First-principles data

Crystal  Symmetry  Case  Theory  Remark  Result  lab value
tetragonal Mo2Ta  No. 139  -  PBEsol  -  ab-plane ρ × λ 8.279 10⁻¹⁶ Ω m²; ρ_0λ along c 9.629 10⁻¹⁶ Ω m²  -
rocksalt TiN  No. 225  uniaxial [110] strain of -3.6%, laterally clamped  PBE  -  D(E) averaged from about 0.2 eV below to about 0.2 eV above E_F 0.409 states/eV per atom; ⟨v_F⟩ 7.109 10⁵ m/s; isotropically averaged Drude plasma energy 7.849 eV; directionally averaged resistivity–mean free path product 5.954 10⁻¹⁶ Ω m²; E_strained − E_unstrained 21.90 meV per atom; σ (uniaxial, tension positive) -20.95 GPa  unstrained TiN (Fm-3m): plasma energy 7 eV
fcc Ca  No. 225  biaxially strained by +2% in the (111) plane  r2SCAN  -  E_strained − E_unstrained 4.301 meV per atom; average in-plane stress (tensile positive) 0.789 GPa  -
anti-NiAs-type NbN  -  external pressure of 8 GPa  PBEsol  -  ρ(300 K) 13 micro-ohm cm  NbN (fcc, Fm-3m) at ambient pressure: resistivity 78 μΩ cm
zinc-blende CdTe  F-43m  +0.5% biaxial strain in the (001) plane  PET-OMat-S (machine-learned potential)  -  E_strained − E_unstrained 0.183 meV per atom; average in-plane stress (tensile positive) 0.168 GPa  -
trigonal Zn2BeS2Se  No. 156  -  PBEsol  -  static k value 9  -
rocksalt CaTe  No. 225  -  LDA  -  bulk modulus K 44 GPa  bulk modulus 42 GPa (rock-salt)
cubic Nb  No. 229  -  PBE  -  V/N 18 Å³ per atom  volume 17.98 Å³/atom (diffraction)
rhombohedral ordered Mg0.5Zn0.5O  No. 160  under biaxial strain of +1.5% in the (0001) plane, other dimensions fixed  rigid-ion Morse (force field)  without LO-TO splitting  top zone-centre optical mode 623 cm^-1  -
CrB-type NbB  -  -  LDA  -  D(E) averaged from about 0.2 eV below to about 0.2 eV above E_F 0.232 states/eV per atom; ⟨v_F⟩ 6.017 10⁵ m/s  -
trigonal HfTiCN  No. 156  -  r2SCAN  -  ab-plane ρ × λ 20.59 10⁻¹⁶ Ω m²; ρ_0λ along c 7.718 10⁻¹⁶ Ω m²  -
B1 TiC  -  under biaxial strain of +1.6% in the (110) plane, other dimensions fixed  rVV10  -  D(E) averaged from about 0.2 eV below to about 0.2 eV above E_F 0.156 states/eV per atom; ⟨v_F⟩ 5.487 10⁵ m/s; isotropically averaged Drude plasma energy 3.516 eV; directionally averaged resistivity–mean free path product 23.91 10⁻¹⁶ Ω m²; E_strained − E_unstrained 9.186 meV per atom; average in-plane stress (tensile positive) 8.850 GPa  -
alpha-GeTe  -  biaxially strained by +1% in the (0001) plane  MACE-MPA-0 (machine-learned potential)  -  V/N 29 Å³ per atom  unstrained GeTe (Fm-3m): volume 27.27 Å³/atom (diffraction)
chalcopyrite GaLiTe2  -  -  HSE06  -  calculated E_g 2.5 eV  band gap 2.31 eV (chalcopyrite)
tetragonal MoTa  No. 129  -  LDA  -  D(E) averaged from about 0.2 eV below to about 0.2 eV above E_F 0.583 states/eV per atom; ⟨v_F⟩ 7.343 10⁵ m/s  -
LaBr3  P63/m  on the lattice of LaCl3  PBE  -  modulus of rigidity (Hill average) 21.46 GPa; E_VRH 57.27 GPa; stiffness matrix element C11 72.39 GPa; stiffness matrix element C12 38.86 GPa; stiffness matrix element C13 56.08 GPa  -
hexagonal ZnSe  No. 194  -  TPSS  doubtful: it includes the strain energy of another functional's geometry  relative energy vs. the sphalerite-type polymorph 252.0 meV per atom  -
BeZnS2  P3m1  +3% biaxial strain in the (0001) plane, other dimensions held  HSE06@PBE  -  calculated E_g 4.3 eV  -
hexagonal CdSrGe  No. 187  -  PBEsol  -  ρ(300 K) 84 micro-ohm cm  -
tetragonal Mo2Ti  No. 139  -  PBEsol  -  D_calc 8.660 g/cm^3; average nearest-neighbor distance 2.678 Å; cell parameter a 3.112 Å; unit cell dimension c 9.496 Å; average Ti-site bond length (8 nearest neighbors) 2.745 Å  -
zincblende CdSe  -  -  PBE  -  calculated lowest direct band-gap energy E_dir 0.461 eV  band gap 1.7 eV (zincblende, 300 K)
cubic Au2S  No. 224  external pressure of 1 GPa  PBEsol  -  harmonic mean of the directional hole effective masses 0.387 m0  -
B20 GaPd  -  -  PET-OMAD-S (machine-learned potential)  -  modulus of rigidity (Hill average) 50.45 GPa; E_VRH 135.4 GPa; stiffness matrix element C11 215.3 GPa; stiffness matrix element C12 106.1 GPa; stiffness matrix element C44 47.87 GPa; Poisson's ratio from the Hill-averaged bulk and shear moduli 0.342  -
hexagonal V2TiCN2  No. 187  -  PBE  -  V/N 9 Å³ per atom  -
zincblende GaSb  No. 216  external pressure of 6 GPa  PBEsol  -  V/N 26 Å³ per atom  -
rhombohedral In2ScGaN4  No. 166  -  PBEsol  -  V/N 11 Å³ per atom  -
Cr3Si-type CoV3  -  lattice parameters set to V3Ir values  LDA (VWN)  -  total magnetic moment per atom 0.0 μB per atom  -
wurtzite InN  -  external pressure of 1.5 GPa  GFN1-xTB (tight binding)  -  V/N 17 Å³ per atom  InN (P63mc) at ambient pressure: volume 15.39 Å³/atom (diffraction)
tetragonal IrO2  No. 136  external pressure of 1.5 GPa  PBE  -  D(E) averaged from about 0.2 eV below to about 0.2 eV above E_F 0.511 states/eV per atom  -
zincblende BP  No. 216  ε_[111] = -3%, uniaxial  MACE-MPA-0 (machine-learned potential)  -  V/N 11 Å³ per atom  unstrained BP (F-43m): volume 11.68 Å³/atom (diffraction)
B2 LaMg  No. 221  -  r2SCAN  -  e-ph coupling constant 0.629; electron mean free path at 300 K 2.921 nm  -
Pt2Al3  P-3m1  +3% biaxial strain in the (0001) plane, other dimensions held  MACE-MPA-0 (machine-learned potential)  -  E_strained − E_unstrained 28.66 meV per atom; average in-plane stress (tensile positive) 8.726 GPa  -